Computed values

ReMn₃H₆ (R3̄m) was studied in r²SCAN+rVV10, where its atomic volume equals 8.0 A^3/atom.

Within r2SCAN, Cs₇PdAsP (Amm2) is found to have a theoretical density of 2.49 g cm⁻³ and a cohesive energy Ec of 1.80 eV atom⁻¹.

HgPt(CN)₂ (Amm2) was studied in r²SCAN+rVV10, where its net magnetic moment μ equals 0.00 μ_B/atom.

La₂O₃ (lanthanum(III) oxide) (Pnma) was studied in HSE06, where its computed Eg (direct) equals 4.07 eV. Experiment gives La2O3 (C-form, Ia-3) an optical gap of 5.6 eV (film, onset of strong absorption, UV absorption edge).

Within r2SCAN, Bi₄FeS₇ (C2/m) is found to have a net magnetic moment μ of 0.00 μ_B/atom.

RuP₃ (P1̄) was studied in r2SCAN, where its theoretical density equals 5.26 g cm⁻³, its signed distance to the hull of all other phases (positive above) equals -16 meV per atom and its cohesive energy Ec equals 4.72 eV atom⁻¹.

MnNbCl₆ (R3) (double counting: following, kelvin: 600) was studied in PBEsol+DMFT at 600 K, paramagnetic, where its largest PM-state long-lived site magnetic moment along one axis calculated with DMFT equals 4.9 μ_B and its maximum DMFT instantaneous local moment √⟨m_z²⟩ equals 4.87 μ_B.

auricupride (Cu₃Au) was studied in PBE, where its computed energy band gap equals 0.00 eV. As measured, it has a band gap of 0 eV (a metal, no gap).

NaAgF₃ (Cc) was studied in r2SCAN, where its computed Eg (direct) equals 0.64 eV.

Within r2SCAN, Ba₂NiFeO₆ (R3̄m) is found to have a computed Eg (direct) of 1.34 eV.

RbMnO₂ (P6̄2c) was studied in r2SCAN, where its theoretical density equals 3.31 g cm⁻³, its cohesive energy Ec equals 4.24 eV atom⁻¹ and its DOS at the Fermi level equals 0.18 per eV per atom.

Within PBE, Cs₂MnBr₆ (Fm3̄m) is found to have an atomic volume of 36.9 A^3/atom.

Within r²SCAN+rVV10, SrMg(BF₄)F₃ (P2₁/m) is found to have a rigidity modulus of 26 GPa and a modulus of elasticity of 71 GPa.

Within r2SCAN, SrScCl₅ (P2₁/c) is found to have an E_f of -2.61 eV atom⁻¹.

Fe₂CoRh (Fm3̄m) was studied in PBE, where its net magnetic moment μ equals 2.17 μ_B/atom.

Si3(NH3)Cl11N (R3) was studied in r²SCAN+D4, where its E_f equals -1.06 eV atom⁻¹.

Within r2SCAN, AgV₂S₄ (C2/m) (remark: the magnetic order is undecided) is found to have a net magnetic moment μ of 0.43 μ_B/atom.

Sr₂Lu₆O₁₁ (P1) was studied in r²SCAN+U, at the ground state's structure, where its estimated energy gap from the Eu²⁺ 5d level to the bottom of the conduction band equals 0.64 eV.

Within r²SCAN+rVV10, Na3AgO2 (R-3c) is found to have a theoretical density of 3.80 g cm⁻³ and a cohesive energy Ec of 3.11 eV atom⁻¹.

Within PBE force theorem, CrVO₃ (R3̄) (transition: Néel) is found to have a Curie-Weiss temperature ΘCW from force-theorem exchange parameters of -158 K, a width of the magnon spectrum from force-theorem calculations of 71 meV and a magnon velocity from the magnetic force theorem of 10.6 km/s.

Within r²SCAN+U, La2CoPtO6 (P21/c) is found to have a largest atomic magnetic moment of 2.56 μ_B, a magnetisation μ0M of 0.00 T and a FM stabilisation energy against the most favourable competing order of -2.7 meV per magnetic atom. When it is measured, the ordered moment is 2.8 μB (monoclinic double perovskite, for Co, 12 K, neutron powder diffraction).

Mn₄Pd (I4/mmm) was studied in r2SCAN, where its largest atomic magnetic moment equals 3.94 μ_B, its magnetisation μ0M equals 0.00 T, its absolute spin polarisation at the Fermi level equals 0.0 % and its FM stabilisation energy against the most favourable competing order equals -231 meV per magnetic atom.

V3Al (Pm-3n) was studied in r2SCAN, where its theoretical density equals 5.26 g cm⁻³, its signed distance to the hull of all other phases (positive above) equals 96 meV per atom, its cohesive energy Ec equals 4.58 eV atom⁻¹ and its DOS at the Fermi level equals 0.90 per eV per atom.

Within r2SCAN, La₂Co₂O₃Te₂ (I4/mmm) is found to have a theoretical density of 6.76 g cm⁻³.